{"compound": "Sc2InN3", "space_group": "Immm", "method": "WC", "calculated E_gap [eV]": 1.1}
{"compound": "rhombohedral indium oxide", "system": "+1% biaxial strain parallel to (0001)", "measured": "In2O3 (R-3c): highest zone-centre phonon 590 cm⁻¹ (the highest Raman-active mode, of Eg symmetry, at room temperature, by Raman scattering, on a powder)", "method": "DFT-PBE", "remark": "without LO-TO splitting", "highest optical phonon frequency at Γ [cm-1]": 554}
{"compound": "WMoSe4", "system": "two-dimensional crystal, strained +1.5% along both in-plane axes", "method": "GFN1-xTB (tight binding)", "strain-induced change in total energy [meV/atom]": 4.712, "mean in-plane 2D stress (positive = tensile) [N/m]": 1.536}
{"compound": "NaLiTa2S6", "space_group": "R3", "method": "DFT-PBE", "mass density [g cm⁻³]": 4.702, "mean distance to the closest neighbouring atom [angstrom]": 2.397, "a-axis length [angstrom]": 6.511, "cell length c [angstrom]": 16.86, "average distance from the S site to its first coordination shell [angstrom]": 2.556}
{"compound": "YInSe2Cl2", "system": "two-dimensional crystal", "method": "DFT-PBE", "remark": "doubtful", "EA [eV]": 4.1}
{"compound": "MgZn3Se4", "space_group": "Pmm2", "method": "HSE06@PBE", "calculated direct band gap [eV]": 2.395}
{"compound": "GeCoSi", "space_group": "F-43m", "method": "SevenNet-0 (machine-learned potential)", "atomic volume [Å^3/atom]": 14}
{"compound": "ScTi2V", "space_group": "Pmm2", "system": "at the lattice parameters of ScHf2V", "method": "DFT-r2SCAN", "remark": "doubtful", "total magnetic moment per atom [μ_B/atom]": 0.4}
{"compound": "SrCaSTe", "space_group": "R3m", "method": "MACE-MPA-0 (machine-learned potential)", "second-order elastic constant C44 [GPa]": 31.41}
{"compound": "MnSbTe3", "space_group": "C2/m", "method": "vdW-DF-C09", "maximum site-projected spin moment [μ_B]": 2.877}
{"compound": "Li3AuI4", "space_group": "I4/mmm", "method": "DFT-r2SCAN", "density of states within about 0.2 eV of the Fermi energy [states/eV per atom]": 0.086}
{"compound": "MgInP2C2", "space_group": "Pmm2", "method": "DFT (LDA)", "atomic volume [Å^3/atom]": 17}